Task: estimate the r2SCAN+U result for Fe1 O3 Ti1 (No. 2).
Answer: integrated intensity of the strongest infrared band 902 km/mol per formula unit, ΣI_IR/V (all modes) 113.28 km/mol per Å³, IR intensity ratio I_max/ΣI 15 % and maximum phonon frequency ω_max at the Gamma point (no NAC) 688 cm⁻¹
When Fe1 O3 Ti1 (ilmenite, R-3) is measured, the highest zone-centre phonon is 681.7 cm⁻¹ (300 K, Raman spectroscopy).

Q: What does r2SCAN+U give for Ba1 Cu4 Li1 O13 V3 (No. 11)?
A: The integrated intensity of the strongest infrared band is 1927 km/mol per formula unit, the ΣI_IR/V (all modes) is 64.65 km/mol per Å³, the IR intensity ratio I_max/ΣI is 11 % and the maximum phonon frequency ω_max at the Gamma point (no NAC) is 939 cm⁻¹.

Q: What does r2SCAN meta-GGA give for Cd6 Mn1 O8 (No. 225)?
A: The integrated intensity of the strongest infrared band is 2797 km/mol per formula unit, the ΣI_IR/V (all modes) is 46.01 km/mol per Å³, the IR intensity ratio I_max/ΣI is 31 % and the maximum phonon frequency ω_max at the Gamma point (no NAC) is 546 cm⁻¹.

Q: What does r2SCAN+U give for Ba1 Cu2 O2 (No. 141)?
A: The integrated intensity of the strongest infrared band is 536 km/mol per formula unit, the ΣI_IR/V (all modes) is 21.61 km/mol per Å³, the IR intensity ratio I_max/ΣI is 30 % and the maximum phonon frequency ω_max at the Gamma point (no NAC) is 593 cm⁻¹.